With SevenNet-l3i5 (machine-learned potential), we obtain for Br₂Cl₂CsLu (R3m) (P = 1.5 GPa) a volume per atom of 32.6 Å³/atom.
Calculations on ordered Ga₀.₆₂₅Al₀.₃₇₅As (R3m) with PET-OMAD-S (machine-learned potential) yield a volume per atom of 22.8 Å³/atom.
Calculations on sigma-Ta2Al (P42/mnm) (+2.4% biaxial strain in the (110) plane) with EAM (force field) yield a volume per atom of 18.5 Å³/atom.
With rigid-ion Morse (force field), we obtain for Cr₂NiO₆Sn (R3) (ε_biax = -1.5% in the (112̄0) plane) a volume per atom of 10.3 Å³/atom.
Calculations on AlAuO₆Ti₂ (P4/mmm) with DFT (PBEsol) yield a volume per atom of 10.9 Å³/atom.
Calculations on FO₃Sr₂Y (P4/nmm) with hybrid DFT (HSE06) yield a volume per atom of 17.1 Å³/atom.
With GFN1-xTB (tight binding), we obtain for InAl2P3 (C2/m) (at 1.5 GPa) a volume per atom of 23.2 Å³/atom.
Experimentally, C6H5NO3 (P21/m) at ambient pressure has a volume of 9.91 Å³/atom (125 K, diffraction). Calculations on C₆H₅NO₃ (P2₁/m) (P = 2 GPa) with rVV10 yield a volume per atom of 8.8 Å³/atom.
Calculations on In3AuSb4 (P4/mmm) with DFT (r2SCAN) yield a volume per atom of 27.0 Å³/atom.
Calculations on Pb2SiC (R3m) (at 0.5 GPa) with hybrid DFT (HSE06) yield a volume per atom of 21.4 Å³/atom.
Calculations on Hg₃SeTe₂ (Cc) with Stillinger-Weber (force field) yield a volume per atom of 31.7 Å³/atom.
Calculations on AsCuSr (P4/nmm) with DFT (r2SCAN) yield a volume per atom of 22.0 Å³/atom.
With DFT (PBEsol), we obtain for Ca₃O₈V₂ (C2) a volume per atom of 12.6 Å³/atom.
With DFT (PBEsol), we obtain for V3Co (Pm-3n) (+2% uniaxial strain along [110]) a volume per atom of 12.2 Å³/atom.
With HSE06+D3, we obtain for C₆HCl₂N₃O₆ (C2) (P = 1.5 GPa) a volume per atom of 12.6 Å³/atom.
Calculations on Bi₂LaNi (P4/nmm) with MACE-MPA-0 (machine-learned potential) yield a volume per atom of 26.6 Å³/atom.
With DFT (r2SCAN), we obtain for Ba2Ge2AsP3 (C2) (+0.8% uniaxial strain along [001]) a volume per atom of 26.6 Å³/atom.
Calculations on AuV₂ (C2/m) (ε_biax = +0.5% in the (100) plane) with DFT (r2SCAN) yield a volume per atom of 14.7 Å³/atom.
With DFT (r2SCAN), we obtain for C₅Nb₂Ta₂Ti (R3m) (P = 8 GPa) a volume per atom of 10.7 Å³/atom.
With DFT (r2SCAN), we obtain for Se₂SnZn (I4̄2d) (remark: doubtful: it relaxed to a cell whose proportions differ from the given one's by over 8%) a volume per atom of 26.3 Å³/atom.
Measurements on CdSe (P63mc) find a volume of 28.05 Å³/atom (diffraction). With hybrid DFT (HSE06), we obtain for zinc-blende CdSe a volume per atom of 29.0 Å³/atom.
With rVV10, we obtain for C₁₄H₁₆N₂Se₆ (P1̄) (P = 4 GPa) a volume per atom of 10.2 Å³/atom.
With AM05, we obtain for KBrF6 (R-3m) a volume per atom of 16.1 Å³/atom.
Measurements on PSc (Fm-3m) find a volume of 18.74 Å³/atom (diffraction). Calculations on NaCl-type PSc with PET-OMAD-S (machine-learned potential) yield a volume per atom of 18.0 Å³/atom.
Calculations on AsBiLa₂ (Imma) with DFT (r2SCAN) yield a volume per atom of 33.2 Å³/atom.
In the lab, CO2 (Pa-3) shows a volume of 14.82 Å³/atom (150 K, diffraction). With DFT (LDA), we obtain for CO₂-III a volume per atom of 12.4 Å³/atom.
With PET-OMat-S (machine-learned potential), we obtain for CGe₇ (Pmm2) (ε_biax = +3% in the (010) plane) a volume per atom of 21.4 Å³/atom.
With rVV10, we obtain for MnRhO4 (P21) a volume per atom of 11.4 Å³/atom.
Calculations on Ca₂Se₂Te (I4/mmm) with DFT (LDA) yield a volume per atom of 25.7 Å³/atom.
With rMS-RPBEl, we obtain for Au₄GaMg₃ (P4/mmm) a volume per atom of 17.5 Å³/atom.
Calculations on C₁₈H₁₄N₂O₂Te₂ (P2₁/c) with rVV10 yield a volume per atom of 10.6 Å³/atom.
Calculations on Cu₃P₂Y (P3̄m1) with r2SCAN-L yield a volume per atom of 15.1 Å³/atom.